Calculations on MnS (Fm-3m) with DFT-PBE (remark: not the ground state) yield an elastic constant C12 of 33.59 GPa, an elastic constant C44 of 39.85 GPa, a largest spin moment on one atom of 4.734 μB, a Poisson's ratio (Hill average) of 0.228, a longitudinal speed of sound in a polycrystal of 5.040 km/s and a transverse speed of sound in a polycrystal of 2.992 km/s. In experiments on it, the C12 is 74 GPa (NaCl structure), the C44 is 52 GPa (NaCl structure) and the ordered moment is 4.54 μB (powder, for Mn, 4.2 K, neutron diffraction).
Calculations on orthorhombic Cs2Ag2Br5I (Fmm2) with DFT-PBE yield a volume of 37 Å³/atom.
With DFT-PBE, we obtain for monoclinic WMoS3Se (Cm) (-0.75% biaxial strain in the (100) plane) (remark: doubtful) a mean electron mass of 0.58 m_e.
Calculations on hexagonal titanium orthosilicate (P-6m2) with DFT-HSE06 yield a theoretical smallest direct gap of 5.643 eV.
Calculations on a sheet of NbMoSe4 (-1.6% biaxial strain in its plane) with DFT-r2SCAN yield a density of states within about 0.2 eV of the Fermi level of 0.637 states/eV per atom.
With DFT-PBEsol, we obtain for hexagonal-diamond Ge (P63/mmc) (-2.4% biaxial strain in the (10-10) plane, other dimensions held) a theoretical band gap of 0.0 eV.
Calculations on triclinic YScIn2N4 (P1) with DFT (LDA) yield a mean electron mass of 0.15 m_e.
Calculations on m-zirconium dioxide (+3% biaxial strain in the (001) plane) with PBE0@PBE yield a theoretical band gap of 6.1 eV. Experiment gives unstrained ZrO2 (P21/c) a band gap of 5.5 eV.